Calculated properties

Task: estimate the vdW-DF3-opt2 result for Zr5Ge3 (P63/mcm).
Answer: unit-cell parameter a 8.052 Å and c 5.582 Å
Measurements on it find a = 8.029, c = 5.594 Å (D8_8).

Task: estimate the GGA-PBEsol result for A15 GaV3 (Pm-3n).
Answer: speed of sound for longitudinal waves 5.50 km/s, speed of sound (shear) 1.68 km/s and Debye temperature 242 K
In the lab, it shows a Debye temperature of 310 K (A15, calorimetric).

Task: estimate the CAM-B3LYP result for orthorhombic ZnSiN2 (Pna21) (on the r2SCAN structure).
Answer: computed Eg^dir 8.44 eV

Task: estimate the optB88-vdW result for lakargiite (ZrCaO3).
Answer: rigidity modulus μ of the isotropic aggregate 89.3 GPa, aggregate Young's modulus 225 GPa, ν (polycrystalline) 0.261, elastic constant C11 300 GPa, elastic constant C12 88.2 GPa and elastic constant C13 115 GPa
In experiments on it, the Young's modulus is 180 GPa (ceramic).

Q: What does optB86b-vdW give for LiNiPO4 (Pnma)?
A: The heat of formation is -1.97 eV atom⁻¹.

Task: estimate the GGA-PBE result for jamesonite FePb4Sb6S14.
Answer: elastic constant C33 38.3 GPa, elastic constant C44 16.4 GPa and elastic constant C66 8.3 GPa

Q: What does MS2 give for cubic Y2O3 (Ia-3)?
A: The unit-cell parameter a is 10.591 Å.
In experiments on Y2O3 (Ia-3), a = 10.604 Å (bixbyite).

Task: estimate the revPBE+D3 result for rock salt ZrN (Fm-3m).
Answer: rigidity modulus μ of the isotropic aggregate 161 GPa, aggregate Young's modulus 402 GPa, ν (polycrystalline) 0.250, elastic constant C11 598 GPa, elastic constant C12 102 GPa and elastic constant C13 102 GPa
Experimentally, ZrN (Fm-3m) has a shear modulus of 157 GPa (cubic rocksalt), a Young's modulus of 510 GPa (fcc), a Poisson's ratio of 0.26, a C11 of 471 GPa (295 K, neutron scattering) and a C12 of 88 GPa (rock salt).

Task: estimate the r2SCAN+rVV10 result for cubic Laves phase V2Zr.
Answer: unit-cell parameter a 7.391 Å
As measured, it has a = 7.445 Å (Cu2Mg type).

Q: What does r²SCAN give for Nb3Se5Cl7 (P21/m)?
A: The average volume per atom is 27.0 Å³ per atom.
When it is measured, the volume is 24.81 Å³/atom (diffraction).

Q: What does QSGW with the vertex give for alpha-SnSe (lattice parameters and atomic positions from r2SCAN+rVV10)?
A: The computed Eg^dir is 1.63 eV.
When it is measured, the smallest direct gap is 1.07 eV (orthorhombic (GeS-type, Pnma), single crystal, 20 K, photoreflectance).

Q: What does GGA-PBEsol give for pyrite-type OsTe2?
A: The computed VBM–CBM gap is 0.00 eV.